[DFT (r2SCAN)] TiGe2NbO6 (P1, No. 1): calculated minimum direct band gap = 0.30 eV
[r²SCAN+rVV10] K2AgVSe4 (Fddd, No. 70): calculated minimum direct band gap = 1.30 eV
[HSE06+D3] CsNaLiCuTe2 (P-4m2, No. 115): calculated minimum direct band gap = 1.77 eV, bandgap calculated with spin–orbit coupling (SOC) = 1.50 eV, density = 5.19 g/cm^3, E_hull (compound itself excluded from the hull) = 35 meV atom⁻¹
[r²SCAN+U] La10Zn6O21 (Ima2, No. 46): calculated minimum direct band gap = 2.10 eV
[hybrid DFT (HSE06)] Tl3GaTe4 (I-42m, No. 121): calculated minimum direct band gap = 0.85 eV, bandgap calculated with spin–orbit coupling (SOC) = 0.28 eV
[hybrid DFT (HSE06)] MgCd3Te4 (Pmn21): calculated minimum direct band gap = 1.98 eV
[hybrid DFT (HSE06)] CsNbTeO6 (P4122, No. 91): calculated minimum direct band gap = 3.85 eV, density = 5.45 g/cm^3, E_hull (compound itself excluded from the hull) = -84 meV atom⁻¹
[hybrid DFT (HSE06)] SrGdAlO4 (Cmcm, No. 63): calculated minimum direct band gap = 4.72 eV
[hybrid DFT (HSE06)] SnNb2O6 (C2/c): calculated minimum direct band gap = 2.63 eV
[hybrid DFT (HSE06)] Ca2SbI (R-3m, No. 166): calculated minimum direct band gap = 2.16 eV, bandgap calculated with spin–orbit coupling (SOC) = 1.53 eV
[hybrid DFT (HSE06)] MgBe3TeSe3 (Pmn21, No. 31): calculated minimum direct band gap = 3.81 eV
[hybrid DFT (HSE06)] ZnO2 (Pa-3): calculated minimum direct band gap = 4.64 eV, density = 5.55 g/cm^3, E_hull (compound itself excluded from the hull) = 255 meV atom⁻¹; vs lab value: density = 5.6 g/cm³ (cubic, X-ray density, Z = 4)
[hybrid DFT (HSE06)] BaBe2As2 (P-3m1, No. 164): calculated minimum direct band gap = 1.03 eV, bandgap calculated with spin–orbit coupling (SOC) = 0.47 eV
[hybrid DFT (HSE06)] SrLaPrCo2ThO8 (P4bm) (remark: 4f levels left out): calculated minimum direct band gap = 3.44 eV
[hybrid DFT (HSE06)] Ba2PdAl2Si3S12 (I4/mcm): calculated minimum direct band gap = 3.07 eV
[hybrid DFT (HSE06)] LuGaO3 (P63cm, No. 185): calculated minimum direct band gap = 4.60 eV
[HSE06+D3] CdZnTe2 (Pna21, No. 33): calculated minimum direct band gap = 2.04 eV, bandgap calculated with spin–orbit coupling (SOC) = 1.73 eV, density = 5.92 g/cm^3, E_hull (compound itself excluded from the hull) = 8 meV atom⁻¹
[hybrid DFT (HSE06)] PdTiF6 (R-3): calculated minimum direct band gap = 4.15 eV, bandgap calculated with spin–orbit coupling (SOC) = 4.02 eV
[r²SCAN+U] Ba4Sr5Mn8TiO27 (R3m, No. 160): calculated minimum direct band gap = 2.61 eV
[hybrid DFT (HSE06)] Cu2AlSi2As3Se2 (Imm2, No. 44): calculated minimum direct band gap = 0.70 eV, bandgap calculated with spin–orbit coupling (SOC) = 0.66 eV, density = 4.62 g/cm^3, E_hull (compound itself excluded from the hull) = 60 meV atom⁻¹
[hybrid DFT (HSE06)] KNa2Mg2F7 (I4/mmm): calculated minimum direct band gap = 8.71 eV
[hybrid DFT (HSE06)] Li2Ca9PbNi4Si8O32 (P1): calculated minimum direct band gap = 2.65 eV
[hybrid DFT (HSE06)] CuHgBe2GaTe5 (C2221, No. 20): calculated minimum direct band gap = 1.63 eV, bandgap calculated with spin–orbit coupling (SOC) = 1.38 eV
[HSE06+D3] Mo2SeS3 (P3m1): calculated minimum direct band gap = 1.85 eV, bandgap calculated with spin–orbit coupling (SOC) = 1.13 eV, density = 5.92 g/cm^3, E_hull (compound itself excluded from the hull) = 7 meV atom⁻¹; vs lab value: Mo2SeS3 (alloy, P63/mmc): optical gap = 1.79 eV (1 layer, photoluminescence)
[HSE06+D3] Li2CdSiTe4 (Pmn21): calculated minimum direct band gap = 2.33 eV, bandgap calculated with spin–orbit coupling (SOC) = 2.01 eV, density = 4.85 g/cm^3, E_hull (compound itself excluded from the hull) = 17 meV atom⁻¹
[hybrid DFT (HSE06)] SnIrCl5 (P21, No. 4): calculated minimum direct band gap = 3.33 eV
[hybrid DFT (HSE06)] ScAlO3 (P63cm, No. 185): calculated minimum direct band gap = 6.35 eV
[hybrid DFT (HSE06)] wurtzite AlAs (P63mc, No. 186): calculated minimum direct band gap = 2.53 eV, bandgap calculated with spin–orbit coupling (SOC) = 2.29 eV; vs lab value: AlAs (F-43m): band gap = 2.16 eV; AlAs (zincblende, F-43m): smallest direct gap = 3.14 eV (300 K, transmission)
[hybrid DFT (HSE06)] K3Cu3W2S7 (P21, No. 4): calculated minimum direct band gap = 0.41 eV, bandgap calculated with spin–orbit coupling (SOC) = 0.35 eV
[DFT (r2SCAN)] TaReSi4 (P6422, No. 181): calculated minimum direct band gap = 0.35 eV
[hybrid DFT (HSE06)] TlAlS2 (C2/c): calculated minimum direct band gap = 2.61 eV, bandgap calculated with spin–orbit coupling (SOC) = 2.31 eV
[hybrid DFT (HSE06)] In2Ga3AlAs6 (P1, No. 1): calculated minimum direct band gap = 1.27 eV, bandgap calculated with spin–orbit coupling (SOC) = 1.15 eV